Within PBE+D3, Cs4SnPI3 in P-6m2 is found to have a ΔE$_{f}$ of -1.1 eV per atom.
InGaSeTe in R3m, No. 160 was studied in PBE+D4 (remark: doubtful: the gap is so narrow that the bands may be inverted), where its m$_{e}$* equals 0.06 m0.
ZrTa3Nb4N8 in P3m1 (-1% biaxial strain in the (0001) plane) was studied in r²SCAN, where its DOS within ~0.4 eV of E$_{F}$ equals 0.211 states/eV per atom, its energy difference ΔE with respect to the unstrained lattice equals 5.046 meV per atom and its half-trace of the in-plane stress tensor (compression negative) equals -7.866 GPa.
Within GGA-PBE, MgI2O6 in P21 (remark: doubtful: the k-points may have missed a band edge, or a crossing of bands) is found to have a m$_{e}$* of 2.57 m0.
Na$_{2}$TaNbO$_{6}$ in P4/mmm, No. 123 was studied in LDA (remark: doubtful), where its direction-averaged hole mass m$_{h}$ (harmonic mean) equals 1.804 m0.
Within GGA-PBEsol, VNbO$_{4}$ in I4$_{1}$md, No. 109 (spin-polarized, FM) is found to have a ΔE$_{f}$ of -2.6 eV per atom.
Within GGA-PBE, α-Fe is found to have an incompressibility of 185 GPa. In experiments on it, the bulk modulus is 170 GPa (293 K).
Within r²SCAN, PtNi$_{3}$ in C2/m, No. 12 (spin-polarized, FM) is found to have a total magnetic moment per atom of 0.7 μB/atom. Measurements on Ni0.75Pt0.25 (alloy) find a saturation moment per atom of 0.44 μB.
L12 Fe$_{3}$Ge (uniaxial ε_[110] = -1.5%, ε$_{⊥}$ = 0) was studied in GGA-PBE, where its total magnetic moment per atom equals 1.6 μB/atom. Measurements on unstrained Fe3Ge (cubic, Pm-3m) find a saturation moment per atom of 1.65 μB.
A two-dimensional (2D) nanosheet of GeSb$_{2}$SeTe$_{3}$ was studied in HSE06, where its calculated direct band gap equals 0.734 eV.
HfSiO$_{4}$ in F$\bar{4}$3m, No. 216 was studied in PBE0, where its calculated direct band gap equals 7.232 eV.
Within GGA-PBEsol, wurtzite LiBr (under uniaxial strain of -3% in the [1$\bar{1}$00] direction) is found to have an average volume per atom of 24 Å^3/atom. Experimentally, unstrained LiBr (Fm-3m) has a volume of 20.81 Å³/atom (diffraction).
Within GGA-PBEsol, Fe$_{2}$CoPd$_{5}$ in P4/mmm, No. 123 (-1.5% (100) biaxial strain) is found to have a length of lattice vector c of 3.699 Å, a mass density of 11.02 g/cm³, an average nearest-neighbor distance of 2.616 Å, a distance from cobalt to the closest atom in its first coordination shell of 2.621 Å, a longest Co–neighbour distance in the first coordination sphere of 2.714 Å and an out-of-plane strain normal to (100) of 1.356 %.
Within r²SCAN, Ge$_{3}$TiO$_{8}$ in C2/m, No. 12 is found to have a m$_{e}$* of 1.37 m0.
Within r²SCAN, KAgF$_{2}$ in P$\bar{3}$m1, No. 164 is found to have a m$_{e}$* of 0.58 m0.
HfZr$_{2}$Cr in Pmmm, No. 47 (-3% (010) biaxial strain) was studied in MACE-MPA-0 (machine-learned potential), where its average volume per atom equals 20 Å^3/atom.